rev-vdW-DF2 predicts that boron nitride (BN) (P-6m2, No. 187) (initial space group P-6m2) has a ρ of 2.313 g cm⁻³, a nearest-neighbor distance averaged over all atoms of 1.450 angstrom, a cell parameter a of 2.512 angstrom, a unit-cell parameter c of 6.519 angstrom and a shortest B–X distance (X any atom) of 1.450 angstrom. As measured, it has a = 2.504, c = 6.661 Å (α, hexagonal). As measured, BN (cubic (β), F-43m) has a density of 3480 kg/m³.
GGA-PBEsol predicts that fcc copper (under biaxial strain of +1.6% in the (001) plane) has a ρ of 9.266 g cm⁻³, a nearest-neighbor distance averaged over all atoms of 2.509 angstrom, a minimum first-shell distance around Cu of 2.509 angstrom, a maximum first-shell Cu–neighbour separation r_max of 2.560 angstrom and a (001) out-of-plane strain of -2.424 %. Experiment gives unstrained Cu (Fm-3m) a density of 8.9 g/cm³ (300 K).
GGA-PBEsol gives hexagonal close-packed zinc metal a ρ of 7.751 g cm⁻³, a nearest-neighbor distance averaged over all atoms of 2.642 angstrom, a cell parameter a of 2.642 angstrom, a unit-cell parameter c of 4.634 angstrom and an average Zn-site bond length (12 nearest neighbors) of 2.708 angstrom. In the lab, Zn (P63/mmc) shows a density of 7.14 g/cm³ (distorted hcp, 298 K) and a = 2.66, c = 4.93 Å.
GGA-PBEsol predicts that C15 LaNi2 (Fd-3m) has a ρ of 8.997 g cm⁻³, a nearest-neighbor distance averaged over all atoms of 2.704 angstrom, a cell parameter a of 7.233 angstrom and an average Ni-site bond length (6 nearest neighbors) of 2.557 angstrom. As measured, LaNi2 (Fd-3m) has a = 7.247 Å (diffraction).
GGA-PBEsol predicts that fluorite-type AuIn2 (-2% uniaxial strain parallel to [110]) has a ρ of 10.21 g cm⁻³, a nearest-neighbor distance averaged over all atoms of 2.815 angstrom, a minimum first-shell distance around In of 2.815 angstrom, a maximum first-shell In–neighbour separation r_max of 2.835 angstrom and a strain averaged over the two transverse directions of 0.748 %. Measurements on unstrained AuIn2 (Fm-3m) find a density of 10.3 g/cm³.
GGA-PBEsol predicts that BeSe4Zn3 (P-43m, No. 215) has a ρ of 5.188 g cm⁻³, a nearest-neighbor distance averaged over all atoms of 2.320 angstrom, a cell parameter a of 5.504 angstrom, a mean Zn–neighbor distance (4 nearest neighbors) of 2.430 angstrom and a mean Be–neighbor distance (4 nearest neighbors) of 2.253 angstrom.
GGA-PBEsol predicts that NaCl-type lanthanum monoselenide (under biaxial strain of +0.5% in the (001) plane) has a ρ of 6.577 g cm⁻³, a nearest-neighbor distance averaged over all atoms of 3.007 angstrom, a minimum first-shell distance around Se of 3.007 angstrom, a maximum first-shell Se–neighbour separation r_max of 3.025 angstrom and a (001) out-of-plane strain of -0.098 %.
GGA-PBEsol gives rock-salt titanium(III) nitride (Fm-3m, No. 225) (-1.2% uniaxial strain parallel to [110]) a ρ of 5.566 g cm⁻³, a nearest-neighbor distance averaged over all atoms of 2.094 angstrom, a minimum first-shell distance around Ti of 2.094 angstrom, a maximum first-shell Ti–neighbour separation r_max of 2.106 angstrom and a strain averaged over the two transverse directions of 0.297 %. When unstrained TiN (cubic, Fm-3m) is measured, the density is 5.4 g/cm³ (293 K).
GGA-PBEsol gives B2 ScAg (Pm-3m) a ρ of 6.560 g cm⁻³, a nearest-neighbor distance averaged over all atoms of 2.929 angstrom, a cell parameter a of 3.382 angstrom and an average Ag-site bond length (8 nearest neighbors) of 2.929 angstrom. Measurements on it find a = 3.412 Å (experimental lattice constant quoted from earlier work).
GGA-PBEsol predicts that CaGaGeH (P3m1, No. 156) has a ρ of 4.490 g cm⁻³, a nearest-neighbor distance averaged over all atoms of 2.078 angstrom, a cell parameter a of 4.104 angstrom, a unit-cell parameter c of 4.650 angstrom and an average Ca-site bond length (3 nearest neighbors) of 2.387 angstrom. When CaGaGeH (P3m1) is measured, a = 4.151, c = 4.8 Å (diffraction).
GGA-PBEsol predicts that ordered Ta0.5Nb0.5 (Pm-3m, No. 221) has a ρ of 12.91 g cm⁻³, a nearest-neighbor distance averaged over all atoms of 2.839 angstrom, a cell parameter a of 3.278 angstrom and an average Nb-site bond length (8 nearest neighbors) of 2.839 angstrom.
GGA-PBEsol gives MoN3Ta2 (P-62m, No. 189) a ρ of 12.55 g cm⁻³, a nearest-neighbor distance averaged over all atoms of 2.051 angstrom, a cell parameter a of 5.146 angstrom, a unit-cell parameter c of 2.883 angstrom and an average Mo-site bond length (3 nearest neighbors) of 2.004 angstrom.